[PET-OMAD-S (machine-learned potential)] Cu3In2Ge (Amm2, orthorhombic): cell volume per atom = 16.3 A^3/atom
[r2SCAN+D3(BJ)] V2Sn3S6Se4 (P3m1, trigonal): spin polarisation in the vicinity of the Fermi level = 69.53 %, largest atomic spin magnetic moment = 1.397 Bohr magnetons
[HSE12s] ordered In0.5Sc0.5N (P-3m1, trigonal), P-3m1 order with 50% unlike pairs: theoretical VBM–CBM gap = 2.21 eV
[SevenNet-l3i5 (machine-learned potential)] BeCd5S6 (P3m1, trigonal): formation energy from the elements = -0.63 eV atom⁻¹
[mBJ] InB3N2P2 (Pmm2, orthorhombic): theoretical VBM–CBM gap = 0.24 eV
[DFT-r2SCAN] MnHgTe2 (R-3m, rhombohedral), spins up-up-down-down: magnetic moment per atom = 0.00 μB/atom
[DFT-HSE06] Al4TaC5 (I4/m, tetragonal): electronic DOS in a window of about ±0.2 eV centered on the Fermi energy = 0.394 states/eV per atom
[DFT-r2SCAN] W3Mo4 (Fmm2, orthorhombic), +0.8% uniaxial strain along [001]: cell volume per atom = 15.9 A^3/atom
[PET-OMat-S+D3(BJ) (machine-learned potential)] C18H12N2O2 (C2, monoclinic), at 6 GPa: lowest zone-center optical phonon frequency (negative if imaginary) = 91.78 1/cm
[AM05] NaAuO2 (Cmcm), +1% uniaxial strain along [010]: effective mass of electrons = 0.78 mₑ
[r2SCAN+D3(BJ)] WMoSSe2Te (P3m1), +1% biaxial strain in the (0001) plane: a = 3.354 angstrom, c lattice constant = 26.19 angstrom, density = 7.774 g/cc, mean nearest-neighbour (NN) spacing = 2.556 angstrom, d_min(Se–first shell) = 2.538 angstrom, d_max from Se to its first coordination shell = 2.542 angstrom
[rev-vdW-DF2] Se (C2/c): cell volume per atom = 29.5 A^3/atom; vs expt.: Se (P21/c): volume 29.25 Å³/atom (150 K, diffraction)
[rVV10] C10H22MnN4O16P4 (P-1), at 7.5 GPa: largest atomic spin magnetic moment = 4.247 Bohr magnetons
[DFT-r2SCAN] LaCoSbS (R-3m): electronic DOS in a window of about ±0.2 eV centered on the Fermi energy = 0.670 states/eV per atom
[v2-sregTM] CrSn2O6 (P42/mnm, tetragonal), -0.8% uniaxial strain along [110]: largest atomic spin magnetic moment = 1.944 Bohr magnetons, median of the optical transition energies = 4.856 eV
[MS2] CsCl-type YSb (Pm-3m): electronic DOS in a window of about ±0.2 eV centered on the Fermi energy = 0.824 states/eV per atom